TiAl4 in C2/m; GGA-PBE; average volume per atom: 16 Å^3/atom
CrPAs in C2/m; GGA-PBEsol; average volume per atom: 13 Å^3/atom
zirconium silicon sulfide in P4/nmm; BLYP; average volume per atom: 18 Å^3/atom; vs experimental value: volume 16.95 Å³/atom (diffraction)
KNaBaSnO4 in P-1; GGA-PBEsol; average volume per atom: 17 Å^3/atom
Nb4TaN5 in Amm2; PET-MAD-S 1.6 (machine-learned potential); average volume per atom: 11 Å^3/atom
Li2CdSiO4 in C2221; MACE-MPA-0+D3(BJ) (machine-learned potential); average volume per atom: 12 Å^3/atom; vs experimental value: Li2CdSiO4 (Pnma): volume 11.11 Å³/atom (diffraction)
Ca3GeS in Imma; GGA-PBEsol; average volume per atom: 28 Å^3/atom
HfTiZr2O8 in P1; SevenNet-l3i5 (machine-learned potential); average volume per atom: 12 Å^3/atom
ScCu2AlO4 in P-3m1; SevenNet-0 (machine-learned potential); average volume per atom: 12 Å^3/atom
Fe2PtPdNi8 in Pm; EAM (force field); average volume per atom: 12 Å^3/atom
HfZrSi2 in P21/c; GGA-PBEsol; average volume per atom: 17 Å^3/atom
galena (lead sulphide) in Fm-3m; r2SCAN+rVV10; average volume per atom: 26 Å^3/atom; vs experimental value: volume 25.98 Å³/atom (200 K, diffraction)
WIrO4 in Cmmm; GGA-PBE; average volume per atom: 11 Å^3/atom
α-vanadia in Pmmn; PBE+D3(BJ); average volume per atom: 13 Å^3/atom; vs experimental value: volume 12.80 Å³/atom (292 K, diffraction)
FeNiB in Fmmm; PET-OMat-S (machine-learned potential); average volume per atom: 9 Å^3/atom
Sc2InN3 in P-3m1; PET-OMat-S (machine-learned potential); average volume per atom: 12 Å^3/atom
cubic BZO; GGA-PBE; average volume per atom: 15 Å^3/atom; vs experimental value: volume 14.73 Å³/atom (diffraction)
tetragonal YC2 in I4/mmm; GGA-PBEsol; average volume per atom: 13 Å^3/atom; vs experimental value: volume 13.95 Å³/atom (diffraction)
V2MoWO8 in P1; GGA-PBE; average volume per atom: 10 Å^3/atom
In3AlP4 in Pmm2; GGA-PBE; average volume per atom: 25 Å^3/atom
Si4Ge3C in P-43m; GGA-PBE; average volume per atom: 18 Å^3/atom
SnSi5 in Pm; GGA-PBEsol; average volume per atom: 22 Å^3/atom
Bi5SbSeTe8 in Cm; PBE+D3(BJ); average volume per atom: 33 Å^3/atom
In3Te4 in R-3m; PBE+D3(BJ); average volume per atom: 30 Å^3/atom